First-principles data

Within r²SCANh, orthoferrite TbFeO3 is found to have a volume of 11.2 Å³/atom. When it is measured, the volume is 11.39 Å³/atom (diffraction).
Ca(OH)2 (P-3m1, no. 164) was studied in HSE06+D3, where its computed band gap equals 6.18 eV.
Within optB86b-vdW, CsLu7S11 (Cmce, no. 64) is found to have a lattice constant a of 15.113 Å, a lattice constant b of 13.276 Å and a lattice constant c of 18.664 Å. In the lab, it shows a = 15.228, b = 13.357, c = 18.777 Å (293 K, diffraction, on the paper's own axes).
Bi12GeO20 (I23, no. 197) (geometry optimized with r2SCAN) was studied in HSE06 with spin-orbit coupling, where its computed least direct gap equals 3.53 eV.